Computed values

| formula | space group | system | measured | functional | remark | result |
|---|---|---|---|---|---|---|
| Sn3SrO4 | P-62c | - | - | HSE06 hybrid DFT | - | calculated least direct gap 2.35 eV; calculated band gap with spin-orbit coupling 2.34 eV |
| Nb6IrGa | Pm-3 | - | - | r2SCAN meta-GGA | - | net moment 0.00 μB per atom |
| Ni3Y3Si | C2/m | - | - | r2SCAN meta-GGA | - | volume 19.1 Å³ per atom |
| SrCa11O12F12 | P1 | - | - | r2SCAN meta-GGA | - | net moment 0.00 μB per atom |
| V5B6 | Cmmm | - | - | DFT (PBEsol) | - | energy of formation -0.89 eV per atom |
| Sn2PtHf6 | P-62m | - | - | r2SCAN meta-GGA | - | shear modulus 64 GPa; Young's modulus 165 GPa |
| monticellite (calcium magnesium orthosilicate) | Pnma | neutral point defect Vac(Si) | - | r2SCAN meta-GGA | - | change of the net moment by a vacancy 0.00 μB |
| zinc carbodiimide | R-3m | - | - | the study of doping limits (r²SCAN, against HSE06's band edges) | - | n-type doping limit below the conduction-band bottom 0.83 eV; p-type doping limit above the valence-band top 1.00 eV |
| B3 beryllium telluride | - | - | - | HSE06+D3 | - | volume 21.3 Å³ per atom |
| HfAl7Ag8Te16 | I-4 | - | - | HSEsol | - | volume 30.2 Å³ per atom |
| SnNb15C8 | Cm | - | - | r2SCAN meta-GGA | - | energy of formation -0.47 eV per atom |
| Hg3TeS2 | Cc | (010) surface | - | the study of adsorption in HSE06+D4 (starting from r²SCAN's structures) | at this coverage | adsorption energy of H by HSE06+D4 0.88 eV |
| Sc2ZrN | Immm | (103) surface | - | r2SCAN meta-GGA | - | work function 3.08 eV |
| Ti3La4O12 | R-3 | - | - | HSEsol | - | energy of formation -3.59 eV per atom |
| TlAg2GaTe4 | I-4 | - | - | HSE06+D3 | - | calculated least direct gap 0.75 eV; calculated band gap with spin-orbit coupling 0.50 eV; density 6.66 g/cm³; energy above competing phases 66 meV/atom |
| Sc4TeSe3 | Pmmm | - | - | r2SCAN meta-GGA | - | energy of formation -1.64 eV per atom |
| CoCd3In8Sn4As16 | I-4m2 | - | - | r²SCAN+rVV10 | - | density 5.64 g/cm³; energy above competing phases 35 meV/atom; cohesive energy 3.15 eV/atom |
| GaNaK2As2 | Ibam | - | volume 27.31 Å³/atom (diffraction) | r²SCAN+rVV10 | - | volume 26.7 Å³ per atom |
| (0001)-oriented hexagonal perovskite Nb4Ba5O15 surface | - | - | - | G0W0 from r²SCAN, with the vacuum from r²SCAN | - | ionisation energy by G0W0 6.13 eV; electron affinity by G0W0 1.62 eV |
| KZn2BO3Cl2 | R32 | - | optical gap 6.39 eV (UV absorption) | HSE06 hybrid DFT | - | calculated band gap 5.52 eV |
| (112)-oriented In2Mg4N surface | I4_1/amd | - | - | r2SCAN meta-GGA | - | work function 3.55 eV |
| Y2GeTe4 | Fd-3m | - | - | r²SCAN+rVV10 | - | net moment 0.00 μB per atom |
| (101)-oriented Al3Co7 surface | C2/m | - | - | RPBE | - | adsorption energy of N by RPBE -0.48 eV; adsorption energy of O by RPBE -0.41 eV; adsorption energy of N less that of O by RPBE -0.071 eV |
| Cs2Te5 | C2/m | - | - | r2SCAN meta-GGA | - | volume 43.7 Å³ per atom |